| Formula | Space group | Case | measured | Functional | Result |
|---|---|---|---|---|---|
| gallium aluminum phosphide GaAlP2 | P-4m2 | (001) plane strained biaxially by +2% | - | DFT (PBEsol) | unit-cell parameter a 3.934 Å; cell length c 5.339 Å; density 3.188 g/cc; average distance from each atom to its closest neighbor 2.376 Å; minimum first-shell distance around Ga 2.379 Å; longest Ga bond length in the first coordination shell 2.379 Å |
| Mo-Ag compound MoAg | Pmma | - | - | DFT (PBEsol) | mean atomic volume 15.8 A^3/atom |
| gamma-CuBr | F-43m | at 2 GPa | CuBr (F-43m) at ambient pressure: C11 = 43.5 GPa, C12 = 34.9 GPa, C44 = 14.7 GPa | DFT (PBEsol) | Hill-averaged shear modulus GH 11.45 GPa; polycrystalline Young's modulus (Hill) 32.46 GPa; elastic constant C11 73.32 GPa; elastic constant C12 61.10 GPa; elastic constant C44 17.42 GPa |
| zinc telluride ZnTe | - | (001) plane strained biaxially by +1% | unstrained ZnTe (F-43m): volume = 28.22 Å³/atom (diffraction) | PET-OMAD-S (machine-learned potential) | mean atomic volume 28.2 A^3/atom |
| alpha-B | R-3m | -2.4% biaxial strain in the (10-10) plane | unstrained B (β-rhombohedral, R-3m): electron mass = 4.5 m_e | DFT (LDA) | effective mass of electrons 2.52 m₀ |
| hexagonal LiO | P63/mmc | - | - | DFT (PBEsol) | directional harmonic mean hole mass ⟨1/mh*⟩⁻¹ 3.006 m₀ |
| wurtzite ZnS | - | (0001) plane strained biaxially by +0.75% | - | DFT (r2SCAN) | strain energy 1.042 meV/atom; average in-plane normal stress (+ tensile, − compressive) 1.252 GPa |
| BaMg2BiAs | C2/m | - | - | PET-OMAD-S (machine-learned potential) | mean atomic volume 29.8 A^3/atom |
| θ-TaN | - | P = 6 GPa | TaN (P-6m2) at ambient pressure: volume = 10.78 Å³/atom (diffraction) | DFT (r2SCAN) | mean atomic volume 10.6 A^3/atom |
| Au | - | P = 4.5 GPa | Au (fcc, Fm-3m) at ambient pressure: bulk modulus = 167 GPa (298 K) | PET-OMAD-S (machine-learned potential) | bulk modulus K 187 GPa |
| indium aluminum nitride InAl2N3 | P3m1 | - | - | DFT (r2SCAN) | formation energy per atom -1.04 eV/atom |
| argutite (GeO2) | - | - | a = 4.396 Å (298 K, X-ray powder diffraction), density = 6.239 g/cm³ (tetragonal, 298 K) | DFT (PBEsol) | unit-cell parameter a 4.421 Å; cell length c 2.883 Å; density 6.165 g/cc; average distance from each atom to its closest neighbor 1.883 Å; minimum first-shell distance around Ge 1.883 Å; longest Ge bond length in the first coordination shell 1.915 Å |